DFT (r2SCAN) predicts that NiWO4 (space group P2/c) (-2.4% uniaxial strain along [001]) has a calculated bandgap of 1.72 eV. Experiment gives NiWO4 (P2/c) an optical gap of 3.0 eV (from a Tauc plot that assumes an indirect gap, at room temperature, by optical absorption, on a platelet of compacted powder).
DFT-PBEsol gives B2 MnPt (at p = 10 GPa) a net spin moment of 2.12 μ_B/atom.
WC gives intermetallic PtNi$_{2}$RuAl$_{2}$ (space group P4mm) an electronic DOS in a window of about ±0.2 eV centered on the Fermi energy of 0.903 states/eV per atom.
PET-OMat-S (machine-learned potential) predicts that C$_{3}$N$_{4}$Ti$_{7}$ (space group I4mm) ((001) plane strained biaxially by +2%) has a strain energy E$_{s}$ of 12.91 meV/atom and a mean in-plane normal stress in the tension-positive convention of 10.02 GPa.
DFT-PBE predicts that the cadmium mercury selenide CdHg$_{2}$Se$_{3}$ (space group P3m1) (remark: doubtful) has an elastic stiffness constant C$_{13}$ of 29.22 GPa and an elastic stiffness constant C$_{33}$ of 70.90 GPa.
PET-MAD-S 1.6 (machine-learned potential) gives LaNaCs₂F₆ (space group No. 225) a V/N of 19.7 Å³/atom.
DFT-PBEsol gives zinc sulfide (space group P6$_{3}$mc) (starting from P63mc structure 1) a calculated bandgap of 2.10 eV. Experiment gives ZnS (phase not stated) a band gap of 3.54 eV (298 K).
DFT-PBEsol predicts that nickelskutterudite (As$_{3}$Ni) (space group Im-3) has a density of 6.591 g/cm^3, a mean nearest-neighbour distance of 2.368 Å, a cell length a of 8.298 Å and an avg. NN distance at the As site (4 neighbors) of 2.452 Å. In experiments on it, the density is 6.43 g/cm³ (skutterudite) and a = 8.33 Å (skutterudite, 298 K).
DFT-PBEsol gives germanium monosulfide (space group P6$_{3}$/mmc) (remark: doubtful: it includes the strain energy of another functional's geometry) a ΔE relative to Pnma of 119.7 meV/atom.
MACE-MPA-0 (machine-learned potential) predicts that the silver zinc titanium oxide Ag$_{2}$ZnTiO$_{4}$ (space group P-3m1) has a formation energy from the elements of -1.43 eV per atom.
DFT-PBE gives PbSi2C3 (space group Imm2) (+2.4% uniaxial strain along [010]) a strain energy E$_{s}$ of 7.236 meV/atom and a longitudinal stress in uniaxial tension (+) or compression (−) of 7.579 GPa.
DFT-PBE predicts that rocksalt cupric oxide (at p = 8 GPa) (remark: without LO-TO splitting) has a highest phonon wavenumber at q = 0 (without LO–TO splitting) of 384 cm-1. Measurements on CuO (monoclinic (tenorite), C2/c) at ambient pressure find a highest zone-centre phonon of 625 cm⁻¹ (powder, 300 K, Raman spectroscopy).